Calculated properties

We ran PBEsol on FePtPd2 [Fm-3m] (at 6 GPa) and found that its lattice constant a is 6.065 Å, its density is 13.81 g/cm³, its mean distance to the nearest neighbour is 2.626 Å, its shortest distance from Fe to its first shell of neighbours is 2.626 Å, its longest distance from Fe to its first shell of neighbours is 2.626 Å and its change in volume is -2.680 %. When platinum dialuminide [Fm$\bar{3}$m] (at the lattice parameters of PtIn$_2$) is calculated with RPBE, the lowest optical phonon at the zone centre (negative if imaginary) is 89.72 cm⁻¹. When CdSnPSb [R3m] (under 4 GPa pressure) is calculated with PBEsol, the change in volume is -6.712 %. When Gd3CoGe2 [Pnma] is calculated with PBE+U, the largest spin moment on one atom is 6.990 μB. When titanium(III) nitride ((110) plane strained biaxially by +3%) is calculated with PET-OMAD-S (machine-learned potential), the volume is 9.6 Å³ per atom. As measured, unstrained TiN (Fm-3m) has a volume of 9.49 Å³/atom (diffraction). When Al2InGaO6 [R3] is calculated with PBEsol, the electron effective mass is 0.29 electron masses. When Hg5Se2Te3 [I-4m2] is calculated with PBE, the formation energy is -0.16 eV per atom. We ran PBE+U on Mn4In3Al2O14 [P321] and found that its lattice constant a is 7.854 Å and its lattice constant c is 5.093 Å. When EuSrSeTe [R3m] is calculated with PBE, the magnetic moment is 1.75 μB per atom. We ran PBEsol on Cs2SnGeBr6 [P4/mmm] and found that its lattice constant a is 5.640 Å, its lattice constant c is 22.46 Å, its density is 4.353 g/cm³, its mean distance to the nearest neighbour is 3.015 Å, its shortest distance from Sn to its first shell of neighbours is 2.820 Å and its longest distance from Sn to its first shell of neighbours is 2.898 Å. We ran PBEsol on ordered Sr$_5$Ge$_{1.5}$Si$_{1.5}$ [F222] ((100) plane strained biaxially by +3%) and found that its lattice constant a is 11.17 Å, its lattice constant b is 11.67 Å, its lattice constant c is 16.15 Å, its density is 3.720 g/cm³, its mean distance to the nearest neighbour is 3.104 Å and its shortest distance from Sr to its first shell of neighbours is 3.225 Å. When cadmium dichloride [Pnnm] (at the lattice parameters of CaCl$_2$) is calculated with LDA, the shear modulus (Hill average) is 11.62 GPa, the Young's modulus (Hill average) is 29.95 GPa, the Poisson's ratio (Hill average) is 0.289, the longitudinal speed of sound in a polycrystal is 3.132 km/s and the transverse speed of sound in a polycrystal is 1.707 km/s. We ran PBE on SiC [R-3m] (+0.8% uniaxial strain along [11-20]) and found that its lowest optical phonon at the zone centre (negative if imaginary) is 198.4 cm⁻¹. We ran PBEsol on InAlSn$_4$P$_2$ [P$\bar{6}$m2] and found that its formation energy is 0.03 eV per atom. We ran PET-OMat-S (machine-learned potential) on BaTaS$_3$ [P6$_3$/mmc] and found that its volume is 24.3 Å³ per atom. Measurements on BaTaS3 (P63/mmc) find a volume of 23.31 Å³/atom (diffraction). When Ge2SSe [Pmn21] is calculated with LDA, the lowest optical phonon at the zone centre (negative if imaginary) is 43.88 cm⁻¹. We ran PET-OMAD-S (machine-learned potential) on indium mononitride ((0001) plane strained biaxially by +1.5%) and found that its energy relative to the unstrained cell is 5.102 meV/atom and its mean in-plane stress, positive in tension is 3.502 GPa. When Ca$_2$TiNbO$_6$ [P4/mmm] is calculated with rVV10, the density of states within about 0.2 eV of the Fermi level is 0.203 states/eV per atom. When silicon(IV) selenide [P3$_1$21] is calculated with PBE, the computed smallest direct gap is 1.793 eV. We ran PBE0@PBE on AgLi$_7$O$_4$ [R$\bar{3}$m] and found that its computed band gap is 4.15 eV. We ran r2SCAN on Li2NiV2O7 [P21] and found that its largest spin moment on one atom is 1.670 μB. We ran rev-vdW-DF2 on MoSO$_6$ [Pmn2$_1$] and found that its formation energy is -1.37 eV per atom. When disodium carbonate [C2/m] ((001) plane strained biaxially by +1.5%) is calculated with PBEsol+D3(BJ), the electron effective mass is 0.62 electron masses. When Sc$_5$AlIn$_2$N$_8$ [P2] ((001) plane strained biaxially by -1.5%) is calculated with mBJ (remark: doubtful), the electron effective mass is 0.57 electron masses. When CdHgSTe [Pmm2] is calculated with PBE, the lowest optical phonon at the zone centre (negative if imaginary) is 22.76 cm⁻¹. When HfTaNbN3 [P3m1] is calculated with PBE, the volume is 11.2 Å³ per atom. When Cs$_2$Au$_2$I$_3$Cl$_3$ [Fmm2] (under uniaxial strain of +2.4% in the [001] direction, other dimensions fixed) is calculated with HSE06@PBE, the computed band gap is 1.04 eV. We ran MACE-MPA-0 (machine-learned potential) on ordered InP$_{0.5}$Sb$_{0.5}$ [P$\bar{4}$m2] and found that its shear modulus (Hill average) is 19.05 GPa, its Young's modulus (Hill average) is 50.61 GPa, its elastic constant C11 is 80.04 GPa, its elastic constant C12 is 28.38 GPa, its elastic constant C13 is 40.89 GPa and its elastic constant C33 is 62.53 GPa. We ran r2SCAN on cubic barium metatitanate ((001) plane strained biaxially by -0.8%) and found that its computed smallest direct gap is 2.379 eV. Experimentally, unstrained BaTiO3 (Pm-3m) has a band gap of 3.41 eV (thermal gap from high-temperature equilibrium conductivity (above 600 C), conductivity minimum vs PO2). When hexagonal MoHfSe4 [P-6m2, hexagonal] (at 6 GPa) is calculated with r2SCAN+rVV10, the density of states at the Fermi level is 0.205 states/eV per atom. When ordered SnS$_{0.5}$Se$_{0.5}$ [Pmm2] (uniaxially strained by -1.5% along [010]) is calculated with PET-OMat-S (machine-learned potential) (remark: without LO-TO splitting), the highest zone-center phonon is 133 cm⁻¹. When lithium manganese dioxide [Pmmn] ((010) plane strained biaxially by +1.5%) is calculated with HSE06 (remark: doubtful: differences from other cells or methods may come from unequal k-meshes, smearings or other settings), the largest spin moment on one atom is 3.273 μB. Experimentally, LiMnO2 (Pmmn) has an ordered moment of 3.69 μB (for Mn, at 11 K, by neutron diffraction, on a powder).